orthorhombic GaB5N4P2 (space group Amm2), under 4.5 GPa; PBE+D3(BJ) (remark: doubtful); hole mass (harmonic mean over directions) 0.376 m_e
hexagonal InC (space group P63mc), with the lattice vectors of InN; LDA; computed band gap 0.00 eV
orthorhombic Sr2Mn2O5 (space group Pbam), ε_biax = +0.75% in the (010) plane; PBE+U (remark: not the ground state); magnetic moment 0.89 μB/atom
orthorhombic Sn2SSe (space group Pmm2), ε_biax = +1% in the (001) plane; LDA; computed band gap 0.00 eV
monoclinic SiMo4Ge7 (space group Pm); PBEsol; volume 15.3 Å³/atom
Ag2CuSn (space group P21/m), +1.2% biaxial strain in the (001) plane; PET-OMat-S (machine-learned potential); energy relative to the unstrained cell 0.788 meV/atom; mean in-plane stress, positive in tension 0.586 GPa
cubic Ca2AlBiO6 (space group Fm-3m); r²SCAN; density 5.685 g/cm³; mean distance to the nearest neighbour 2.072 Å; lattice constant a 7.838 Å; mean distance from the Ca site to its 12 nearest neighbours 2.772 Å
MgZn3SSe3 (space group Pm), +1% biaxial strain in the (001) plane; PBE0@PBE; computed smallest direct gap 3.351 eV
trigonal TiS2 (space group P-3m1); r²SCAN+rVV10; lowest optical phonon at the zone centre (negative if imaginary) 147.9 cm⁻¹
HfS2, nanosheet; PBE; computed smallest direct gap 2.075 eV
rhombohedral SbFeO3 (space group R3c), sheared by +0.75% between the [11-20] and [0001] axes; PBE; largest spin moment on one atom 3.683 μB
ZrO2 (space group P42/nmc), -1.2% biaxial strain in the (001) plane; CHGNet 0.3.0 (machine-learned potential); energy relative to the unstrained cell 4.066 meV/atom; mean in-plane stress, positive in tension -4.998 GPa
tetragonal InGaAl2N4 (space group I-4), -1.2% [100] uniaxial strain; PBEsol; computed band gap 2.34 eV
Zn4Te3S (space group Cc), P1 order with 42% unlike pairs; Stillinger-Weber (force field); bulk modulus 75 GPa
trigonal Pb2SeTe (space group P3m1); HSE06; computed smallest direct gap 1.500 eV [measured: PbSe0.5Te0.5 (alloy, Fm-3m): band gap 0.3 eV (300 K, optical gap)]
trigonal Y2InN3 (space group P-3m1), under 5 GPa; PBEsol; lattice constant a 3.388 Å; lattice constant c 8.036 Å; density 6.958 g/cm³; mean distance to the nearest neighbour 2.362 Å; shortest distance from In to its first shell of neighbours 2.352 Å; longest distance from In to its first shell of neighbours 2.352 Å
Al3PAs2 (space group Imm2); RPBE; hole mass (harmonic mean over directions) 0.263 m_e
gray antimony (Sb); vdW-DF-C09 (remark: doubtful); density of states within about 0.4 eV of the Fermi level 0.173 states/eV per atom
cubic BeNi (space group Pm-3m); revTPSS; volume 8.6 Å³/atom
monoclinic HfPtSe4 (space group P2/m); rVV10 (remark: doubtful: the gap is so narrow that the bands may be crossed or inverted); computed smallest direct gap 0.558 eV
monoclinic In2GaAlO6 (space group Cm), ε_biax = -1% in the (001) plane; r²SCAN; hole mass (harmonic mean over directions) 2.271 m_e; energy relative to the unstrained cell 2.043 meV/atom; mean in-plane stress, positive in tension -2.553 GPa
trigonal InGa3Al2P6 (space group P3m1); GW (G₀W₀@PBE); computed band gap 1.85 eV
Ga3InP4 (space group P3m1); PBEsol; formation energy -0.33 eV/atom
cubic Nb (space group Im-3m); optB88-vdW; density of states within about 0.2 eV of the Fermi level 1.568 states/eV per atom; mean Fermi velocity 5.468 10⁵ m/s